Compound; Space group; Case; measured; Functional; Remark; ω_max(Γ) [1/cm]
orthorhombic Cr1 Ir1 Ru5 Ti1; Amm2, no. 38; at 4 GPa; -; DFT (PBEsol); without LO-TO splitting; 255
trigonal Pt2 S3 Se3 Ta1; P3m1, no. 156; -; -; HSE06+D3(BJ); without LO-TO splitting; 352
orthorhombic Se1 Sn3 Sr1 Te3; Amm2, no. 38; -; -; DFT (PBEsol); without LO-TO splitting; 141
tetragonal Al4 As3 P1; P-4m2, no. 115; -; -; DFT (r2SCAN); without LO-TO splitting; 438
CdHg3Te4; I-42m; at 2 GPa; -; DFT-LDA; without LO-TO splitting; 171
rhombohedral S2 Se4 Zr3; R3, no. 146; at 0.5 GPa; -; r²SCAN+D3(BJ); without LO-TO splitting; 308
Mg2NiCu; P4/mmm; -; -; DFT (PBEsol); without LO-TO splitting; 302
RbAuF6; R-3m; -; -; DFT (PBEsol); without LO-TO splitting; 616
orthorhombic Ba2 O6 Sc1 Ta1; Amm2, no. 38; -; -; DFT (r2SCAN); without LO-TO splitting; 759
tetragonal Mg2 Se1 Te2 Zn1; I-4m2, no. 119; -; -; PET-MAD-S 1.6 (machine-learned potential); without LO-TO splitting; 307
orthorhombic Lu1 Mo1 N3; Ama2, no. 40; -; -; PET-OMat-S (machine-learned potential); without LO-TO splitting; 893
cubic Cs2AgBiCl6; -; -; highest zone-centre phonon = 280 cm⁻¹ (single crystal, Raman spectroscopy at 532 nm); DFT (PBEsol); without LO-TO splitting; 273
orthorhombic Al1 Cu1; Pmmm, no. 47; on the lattice of PtAl; -; DFT (r2SCAN); without LO-TO splitting; 203
hexagonal Br1 F2 Rb1; P63/mmc, no. 194; -; -; BEEF-vdW; without LO-TO splitting; 467
monoclinic Ba1 Cu2 Se2 Si1 Te2; C2, no. 5; -; -; hybrid DFT (HSE06); without LO-TO splitting; 413
HfSnPt2Se8; P2/m; +1.2% uniaxial strain along [100]; -; rVV10; without LO-TO splitting; 217